r2SCAN gives CNTiV (P4/nmm) a density of 5.60 g/cc, an energy above the convex hull of competing phases of 46 meV per atom, a crystal binding energy relative to isolated atoms of 6.67 eV/atom and a density of states at the Fermi level of 0.49 per eV per atom.

HSE06 gives InAl4N5 (Cmc21) a computed min. direct gap of 4.12 eV. In experiments on Al0.8In0.2N (alloy, P63mc), the band gap is 4.44 eV (film, in the basal plane, 300 K, spectroscopic ellipsometry).